We ran HSE06@PBE on the (010) surface of monoclinic HfO2 (space group P21/c) (7.7 Å film) and found that its calculated band gap is 3.37 eV. In experiments on bulk HfO2 (monoclinic, P21/c), the band gap is 5.31 eV (powder, 300 K, diffuse reflectance).
When the (110) tetragonal germanium(IV) sulfide surface (space group I-42d, tetragonal) (7.9 Å film) is calculated with DFT-HSE06, the calculated band gap is 3.00 eV. In the lab, bulk GeS2 (amorphous) shows an optical gap of 3.07 eV (298 K, Tauc gap).
We ran HSE06@PBE on silver aluminum disulfide (AgAlS2) (space group P3m1, trigonal) and found that its calculated band gap is 2.86 eV. As measured, AgAlS2 (I-42d) has a band gap of 3.13 eV (single crystal, room-temperature gap).
We ran GLLB-SC on the (010) surface of cotunnite (lead dichloride) (4.5 Å film) and found that its calculated band gap is 5.84 eV. Measurements on bulk PbCl2 (orthorhombic, Pnma) find a band gap of 4.88 eV (298 K).